DFT results

AgPbScS3 (space group Imm2) was studied in DFT (r2SCAN), where its volume equals 22.8 Å³ per atom. KMg4As3 (space group R-3m) (gap: HSE06, wavelength: 589, thickness: 500) was studied in an independent-particle absorption spectrum (PBE, shifted to HSE06's gap), where its calculated height of the onset of absorption above the band gap equals 0.09 eV, its spread of the onset of absorption between polarisations equals 0.41 eV, its absorption coefficient at 589 nm equals 2.20 per μm and its limiting solar efficiency of a film 500 nm thick equals 27.1 %. hexagonal delafossite CuScO2 was studied in hybrid DFT (HSE06), where its calculated least direct gap equals 3.75 eV. Experiment gives CuScO2 (3-layer polytype, R-3m) an optical gap of 3.88 eV (powder, UV-vis absorption spectra). ZrO(OH)2·6H2O (space group P2/m, no. 10) was studied in r²SCAN+rVV10, where its lowest optical vibration equals -60 cm⁻¹ and its highest vibration at Γ, with the longitudinal shift equals 3804 cm⁻¹. Pb2ThSe4 (space group I-42d, no. 122) was studied in r²SCAN+rVV10, where its static permittivity equals 98.2. Within r²SCAN+rVV10, Na3ScF6 (space group Fm-3m, no. 225) is found to have an energy of formation of -3.42 eV per atom. Tl3InCl4 (space group R-3m, no. 166) was studied in r²SCAN+rVV10, where its density equals 6.64 g/cm³, its energy above competing phases equals 25 meV/atom and its cohesive energy equals 3.02 eV/atom. Within hybrid DFT (HSE06), MnCl3 (space group R-3c, no. 167) is found to have a calculated least direct gap of 0.40 eV.